{"compound": "α-Al2O3", "space_group": "R-3c", "method": "r²SCAN", "enthalpy of formation [eV atom⁻¹]": -3.31, "expt.": "formation enthalpy -1675.7 kJ/mol (α)"}
{"compound": "Ruddlesden–Popper Sr4Cr3O10", "method": "r²SCAN", "enthalpy of formation [eV atom⁻¹]": -2.73}
{"compound": "α-Sr2CrO4", "space_group": "I4/mmm, no. 139", "method": "r²SCAN", "enthalpy of formation [eV atom⁻¹]": -2.81}
{"compound": "Ir1 Lu1 Pt1 Si2", "space_group": "P4/nmm, no. 129", "method": "r²SCAN", "enthalpy of formation [eV atom⁻¹]": -1.13}
{"compound": "Cs2 I6 Si1", "space_group": "Fm-3m, no. 225", "method": "r2SCAN+rVV10", "enthalpy of formation [eV atom⁻¹]": -0.97}
{"compound": "low-temperature V3O5", "method": "r2SCAN+U", "enthalpy of formation [eV atom⁻¹]": -2.52, "expt.": "formation enthalpy -1946 kJ/mol (298 K)"}
{"compound": "ordered MgSe0.8S0.2", "space_group": "R-3m, no. 166", "method": "r2SCAN+rVV10", "enthalpy of formation [eV atom⁻¹]": -1.51}
{"compound": "P1 Ta1 Zr1", "space_group": "Pnma, no. 62", "method": "r2SCAN+rVV10", "enthalpy of formation [eV atom⁻¹]": -1.15}
{"compound": "Cd1 Li2 O2", "space_group": "P-3m1, no. 164", "method": "r²SCAN", "enthalpy of formation [eV atom⁻¹]": -1.69}
{"compound": "B3 Co10 Os1", "space_group": "Fm-3m, no. 225", "method": "r²SCAN", "enthalpy of formation [eV atom⁻¹]": -0.04}
{"compound": "Ba2 O7 Ru2", "space_group": "Ima2, no. 46", "method": "r²SCAN", "enthalpy of formation [eV atom⁻¹]": -1.86}
{"compound": "Co3ZnB2", "space_group": "C2/m", "method": "r²SCAN", "enthalpy of formation [eV atom⁻¹]": -0.17}
{"compound": "Co1 Cr1 Li1 O4", "space_group": "C2/c, no. 15", "method": "r2SCAN+U", "enthalpy of formation [eV atom⁻¹]": -1.82}
{"compound": "Cu3SbSe4", "space_group": "I-42m", "method": "r²SCAN", "enthalpy of formation [eV atom⁻¹]": -0.23, "expt.": "formation enthalpy -178.6 kJ/mol (powder, 298 K, EMF)"}
{"compound": "H1 Ni1 O2", "space_group": "Cm, no. 8", "method": "r2SCAN+U", "enthalpy of formation [eV atom⁻¹]": -1.00, "expt.": "H1 Ni1 O2 (phase not stated): formation enthalpy -391.2 kJ/mol, or -1.014 eV/atom (298 K)"}
{"compound": "Ir3 Mn1 Y2", "space_group": "P6_3/mmc, no. 194", "method": "r²SCAN", "enthalpy of formation [eV atom⁻¹]": -0.81}